DFT results

According to PBE+D3(BJ), a sheet of Mn4Se3Te in Amm2 (1 layer) has a theoretical band gap of 0.00 eV.
According to RPBE, a sulfur-on-nitrogen substitution in δ-hafnium nitride (1 in 16) has a density of states N(E) averaged over approximately EF ± 0.4 eV of 0.298 states/eV per atom.
At the PBEsol0 level, a carbon-on-nitrogen substitution (site 4 of 4) in MgZnSi2N4 in Pc (1 in 16) shows a theoretical width of the largest electronic gap close to EF of 2.738 eV, a theoretical energy gap between occupied and unoccupied states of 2.654 eV, a total spin magnetic moment of the cell of 1 μB and a maximum site-projected spin moment of 0.350 μB.
At the DFT-HSE06 level, the (10-10) surface of PbSn2SSe2 in P-3m1 (7.3 Å film) shows an EA of 4.27 eV.
According to PET-MAD-S 1.6 (machine-learned potential), the (0001) surface of Li3Bi in P63/mmc (16.9 Å film) has a surface energy of 0.39 J/m^2.
At the PET-OMAD-S (machine-learned potential) level, PbSnSe2 in Pmm2 shows a volume of 27.5 Å³ per atom.
According to PET-OMat-S (machine-learned potential), a neutral vacancy on the silicon sublattice in orthorhombic palladium monosilicide (32-atom cell, Si-rich) has a defect formation enthalpy ΔHf of 0.73 eV.
According to DFT-PBE, PdNi in C2/m has an a-axis length of 8.939 Å, a lattice parameter b of 2.708 Å, a lattice parameter c of 4.510 Å, a ρ of 10.34 g/cm3, an average nearest-neighbour interatomic distance of 2.545 Å and a β (conventional cell) of 103.7 degrees.
At the HSE06@PBE level, a neutral vacancy on the indium sublattice (site 1 of 3) in ordered In1.5Al0.5O3 in R3 (40-atom cell) shows a theoretical width of the largest electronic gap close to EF of 1.334 eV, a theoretical energy gap between occupied and unoccupied states of 0.868 eV, a total spin magnetic moment of the cell of 3 μB and a maximum site-projected spin moment of 0.312 μB.
According to DFT-PBE, a neutral vacancy on the nitrogen sublattice (site 4 of 4) in α-silicon nitride (28-atom cell, Si-rich) (remark: doubtful: it includes the strain energy of another functional's geometry) has a defect formation enthalpy ΔHf of 3.77 eV.
At the DFT-PBEsol level, a (001)-oriented surface of BaNiS2 in P4/nmm (8.8 Å film) shows a surface energy of 0.28 J/m^2.
At the DFT-HSE06 level, a nitrogen-on-oxygen substitution in B4 magnesium oxide (4.17% N) shows a theoretical energy gap between occupied and unoccupied states of 2.672 eV, a total spin magnetic moment of the cell of 1 μB and a maximum site-projected spin moment of 0.536 μB.
According to DFT-PBE, 3C-SiC in F-43m has a volume of 10.6 Å³ per atom. When it is measured, the volume is 10.35 Å³/atom (diffraction).
At the rev-vdW-DF2 level, a sheet of MgP2SnS6 in C2 (1 layer) shows a ΔEf of -0.59 eV atom⁻¹.
At the DFT-PBEsol level, Ta substituting for Zr in ZrO2 in P42/nmc (12.5% Ta) shows an a-axis length of 3.587 Å, a lattice parameter c of 5.139 Å, a mean dopant–neighbour distance over the 4 closest atoms of 1.991 Å and a ΔV_atom/V_atom of -0.729 %.
According to r2SCAN+D3(BJ), a sheet of WMoReS6 in Cm (1 layer) has an average nearest-neighbour interatomic distance of 2.383 Å, a thickness d from the bottommost to the topmost atom of 3.137 Å, an a-axis length of 3.162 Å and a lattice parameter b of 16.73 Å.